DFT results

compound, space group, system, functional, remark, result, observed
trigonal Pb₄Ge₃Sn, "P3m1, #156", -, BLYP, -, mean atomic volume 37.9 Å³/atom, -
orthorhombic TiHf₂ZrSi₄, "Pmm2, #25", -, DFT-PBEsol, -, E_form -0.56 eV atom⁻¹, -
monoclinic Na₃CsS₂, "C2/m, #12", -, DFT-PBEsol, -, lowest optical phonon frequency at Γ (imaginary shown as negative) 20.08 cm-1; mean high-frequency relative permittivity 3.701, -
SbVSe₄, -, "two-dimensional (2D) nanosheet, fixed SbNbSe₄ cell", PBE+rVV10L, -, density of states within about 0.2 eV of the Fermi energy 0.622 states/eV per atom; spin polarization P close to the Fermi level 40.19 %; largest local magnetic moment (spin contribution) 0.750 μ_B, -
WCu₂S₂Se₂, -, two-dimensional (2D) nanosheet, DFT-PBE, doubtful, ionization energy 5.54 eV, -
CuAu-ordered Ga₂AsSb, "P4̄m2, #115", -, DFT-HSE06, -, theoretical minimum vertical band gap 0.457 eV, "GaAs0.5Sb0.5 (alloy, F-43m): band gap 0.81 eV"
hexagonal InTe, "P6₃/mmc, #194", uniaxial strain ε = +0.8% along [112̄0], DFT (LDA), -, lowest optical phonon frequency at Γ (imaginary shown as negative) 18.94 cm-1, -
hexagonal SnIn₂CdO₆, "P6̄m2, #187", -, LDA+U, -, density of states within about 0.2 eV of the Fermi energy 0.096 states/eV per atom, -
trigonal MoReSTe₃, "P3m1, #156", -, DFT (LDA), -, density of states within about 0.2 eV of the Fermi energy 0.685 states/eV per atom, -
GaS, P-6m2, -, PBE+D3(BJ), -, a-axis lattice constant 3.588 angstrom; lattice parameter c 15.35 angstrom; volumetric mass density 3.951 g/cm^3; average nearest-neighbor distance ⟨d_NN⟩ 2.340 angstrom; shortest center-to-vertex distance in the Ga coordination polyhedron 2.340 angstrom; longest Ga–X distance (X = first-shell neighbor) 2.447 angstrom, "GaS (hexagonal (lamellar), P63/mmc): density 3.86 g/cm³"
4H-Ge, -, -, DFT-PBE, -, a-axis lattice constant 4.070 angstrom; lattice parameter c 13.32 angstrom; volumetric mass density 5.052 g/cm^3; average nearest-neighbor distance ⟨d_NN⟩ 2.489 angstrom, "a = 3.99, c = 13.107 Å (4-layer polytype, powder X-ray diffraction refinement); Ge (α, Fd-3m): density 5.32 g/cm³"
trigonal Pt₂SnS₆, "P3̄1m, #162", -, PBE+D3(BJ), -, bulk modulus B 41 GPa, -
tetragonal Co₄Li₃O₄F₃, "I4/mmm, #139", "(001) biaxial strain, ε = +1%", DFT-PBE, -, density of states within about 0.4 eV of the Fermi energy 0.690 states/eV per atom; spin polarization P close to the Fermi level -78.84 %; largest local magnetic moment (spin contribution) 2.587 μ_B; ΔE vs. the undeformed cell 0.804 meV per atom; mean in-plane stress (negative in compression) 1.783 GPa, -
orthorhombic SiGe₇, "Amm2, #38", shear strain of +2.4% between the [100] and [010] directions, Tersoff (force field), -, ΔE vs. the undeformed cell 1.831 meV per atom; σ_shear 1.094 GPa, -
tetragonal Al₂TiBi₃O₉, "P4/mmm, #123", pressure: 4 GPa, DFT-PBEsol, -, a-axis lattice constant 3.800 angstrom; lattice parameter c 11.36 angstrom; volumetric mass density 8.832 g/cm^3; average nearest-neighbor distance ⟨d_NN⟩ 2.027 angstrom; shortest center-to-vertex distance in the Al coordination polyhedron 1.854 angstrom; longest Al–X distance (X = first-shell neighbor) 1.901 angstrom, -
cubic V₆GeSi, "Pm3̄, #200", uniaxial strain ε = +1.2% along [001], DFT-PBE, -, density of states within about 0.2 eV of the Fermi energy 1.415 states/eV per atom; ΔE vs. the undeformed cell 0.780 meV per atom; uniaxial stress (tension positive) 2.075 GPa, -
CsO3Cl, Pmn21, +1.5% biaxial strain in the (100) plane, DFT-PBE, -, theoretical E_g 5.38 eV, -
trigonal AlScInN₃, "P3m1, #156", fixed InGaAlN₃ cell, DFT-PBE, -, electron effective mass 0.30 m0, -
rhombohedral Cs₆OCl₄, "R3̄c, #167", uniaxial strain ε = +1% along [0001], DFT-PBEsol, -, mean transverse normal strain -0.260 %, -
monoclinic Ti₄B₃C, "Pm, #6", "(001) biaxial strain, ε = +0.8%", DFT-PBE, -, mean atomic volume 10.4 Å³/atom, -
β-quartz SiO₂, -, uniaxial strain ε = -1.5% along [11̄00], PET-OMAD-S (machine-learned potential), -, mean atomic volume 13.8 Å³/atom, unstrained SiO2 (P6222): volume 13.23 Å³/atom (diffraction)
2H-SnS2, P-3m1, +3.6% shear strain between [1-100] and [0001], PBE+D3(BJ), -, ΔE vs. the undeformed cell 0.938 meV per atom; σ_shear 0.358 GPa, -
trigonal Cd₃STe₂, "P3m1, #156", -, DFT-PBEsol, -, volumetric mass density 5.590 g/cm^3; average nearest-neighbor distance ⟨d_NN⟩ 2.667 angstrom; a-axis lattice constant 4.436 angstrom; lattice parameter c 10.88 angstrom; avg. NN distance at the Cd site (4 neighbors) 2.723 angstrom, -
epsilon-FeSi, "P2₁3, #198", uniaxial strain ε = +0.8% along [111], DFT-PBE, -, theoretical minimum vertical band gap 0.170 eV, "unstrained FeSi (cubic FeSi (B20), P213): smallest direct gap 0.07 eV (single crystal, 7 K, spectroscopic ellipsometry)"